DFT results

According to PBEsol, A15 GeMo3 [Pm-3n] has a cell volume per atom of 14.8 Å³ per atom. According to HSE06, CdCu4O6Sr [Pmm2] has a cell volume per atom of 12.7 Å³ per atom. At the PET-MAD-S 1.6 (machine-learned potential) level, LiRbS2Zn [C2/c] shows a cell volume per atom of 22.4 Å³ per atom. At the rVV10 level, AsP2SeY4 [P2/m] shows a cell volume per atom of 24.0 Å³ per atom. At the HSE12 level, Sc3GeSe2 [Immm] (+1.5% uniaxial strain along [100]) shows a cell volume per atom of 20.6 Å³ per atom. According to PBEsol, Si3C [P3m1] has a cell volume per atom of 14.6 Å³ per atom. According to r²SCAN+D4+SOC, BiF8MgSb [Cm] has a cell volume per atom of 14.1 Å³ per atom. According to optPBE-vdW, AlInZn [P4/nmm] has a cell volume per atom of 20.5 Å³ per atom. According to r²SCAN+rVV10, Fe2MnNZn [P4/mmm] (+1% biaxial strain parallel to (110)) has a cell volume per atom of 11.5 Å³ per atom. According to PET-OMat-S (machine-learned potential), I2SSr4Te [P2/m] has a cell volume per atom of 35.4 Å³ per atom. According to vdW-DF3-opt1, Cd5La [P6/mmm] has a cell volume per atom of 23.7 Å³ per atom. According to BEEF-vdW, Ba2Pb2RhRu [P-4m2] has a cell volume per atom of 31.0 Å³ per atom. According to PET-OMAD-S (machine-learned potential), ordered Hf0.75Ti0.25O2 [P-43m] has a cell volume per atom of 10.5 Å³ per atom. According to PBEsol, Cu2HgPbS4 [I-42m] (3 GPa) has a cell volume per atom of 20.8 Å³ per atom. According to revTPSS, C2SiZr [P3m1] (7.5 GPa) has a cell volume per atom of 12.7 Å³ per atom. At the LDA level, MoS4Zr [Pm] shows a cell volume per atom of 18.2 Å³ per atom. At the r²SCAN level, GaP4Sb3 [P3m1] shows a cell volume per atom of 31.1 Å³ per atom. According to vdW-DF-C09, Al2NP [R3m] (-2.4% biaxial strain parallel to (0001)) has a cell volume per atom of 14.8 Å³ per atom. According to PBEsol, ScSbO4 [Cmmm] (-1.6% uniaxial strain along [010]) has a cell volume per atom of 11.8 Å³ per atom. At the SCAN level, C40 Si2V [P6222] (+1% biaxial strain parallel to (11-20)) shows a cell volume per atom of 12.7 Å³ per atom. In the lab, unstrained Si2V (P6422) shows a volume of 12.82 Å³/atom (diffraction). According to PET-OMat-S (machine-learned potential), wurtzite CdS [P63mc] (+1% uniaxial strain along [1-100]) has a cell volume per atom of 26.3 Å³ per atom. Experimentally, unstrained CdS (P63mc) has a volume of 25.12 Å³/atom (diffraction). At the PBE0+SOC level, CsGeIO6 [P312] shows a cell volume per atom of 16.8 Å³ per atom. According to SG4, Li2Pb [Cmcm] has a cell volume per atom of 19.9 Å³ per atom. At the PET-MAD-S 1.6 (machine-learned potential) level, SSe2Sr3 [P-3m1] shows a cell volume per atom of 29.7 Å³ per atom.